DFT results

formula  functional  calculated energy gap [eV]  observed
wurtzite cadmium telluride  TASK  1.96  CdTe (P63mc): band gap 1.47 eV (film, UV-Vis absorption)